OFR2 gives InGa2Sb2 in P-3m1 a density of states within about 0.2 eV of the Fermi level of 0.384 states/eV per atom.

DFT-PBEsol gives PbCdSn2Se4 in P2/m (+0.8% biaxial strain in the (001) plane) an energy relative to the unstrained cell of 0.732 meV/atom and a mean in-plane stress, positive in tension of 0.562 GPa.

DFT-r2SCAN gives TaScN2O in Ima2 an electron effective mass of 0.41 m_e.

SCAN+rVV10 predicts that InScSSe in R3m has a calculated band gap of 0.63 eV.

DFT-PBEsol predicts that TiPd2O6 in P-31m has an elastic constant C33 of 239.9 GPa, an elastic constant C44 of 149.5 GPa, a Poisson's ratio (Hill average) of 0.294, a longitudinal speed of sound in a polycrystal of 7.558 km/s, a transverse speed of sound in a polycrystal of 4.085 km/s and an elastic Debye temperature of 625.1 K.

DFT-PBEsol predicts that In4PAsSb2 in Pmm2 has a lowest optical phonon at the zone centre (negative if imaginary) of 33.18 cm⁻¹.

DFT-PBEsol predicts that Ni4W in R-3m (remark: doubtful) has a density of states within about 0.2 eV of the Fermi level of 1.589 states/eV per atom.

DFT (LDA) gives In2TaTi3 in P4/mmm (under 5 GPa) a density of states within about 0.2 eV of the Fermi level of 0.704 states/eV per atom.

RS-DDH gives Be2SSe in I-42d (+1.6% uniaxial strain along [100], other dimensions held) a calculated smallest direct gap of 3.909 eV.

DFT-r2SCAN gives CoNi3 in I4/mmm a lowest optical phonon at the zone centre (negative if imaginary) of 203.8 cm⁻¹.

DFT-PBEsol predicts that AuPt6As in Fm-3m has a volume of 15.4 Å³/atom.

PBEsol+DMFT predicts that Ni2YGeAs in I4mm (at the lattice parameters of YNi2GeP) has a largest lasting moment of a d shell in the paramagnet of 0.032 μB, a largest instantaneous moment of a d shell of 0.961 μB and a mass enhancement of the quasiparticles of 1.157.

PET-OMat-S (machine-learned potential) gives Cu5Pt in P-62m a bulk modulus of 156 GPa.

rSCAN predicts that Ag2Sr2SeTeF2 in P4mm has a calculated band gap of 1.44 eV.

PET-MAD-S 1.6 (machine-learned potential) gives Cu3Au-type PtCu3 a formation energy of -0.16 eV/atom. Measurements on it find a formation enthalpy of -43.2 kJ/mol.

DFT-HSE06 gives NiAs-type TiAs in P63/mmc (at 8 GPa) a density of states within about 0.2 eV of the Fermi level of 0.575 states/eV per atom and a mean Fermi velocity of 3.392 10⁵ m/s.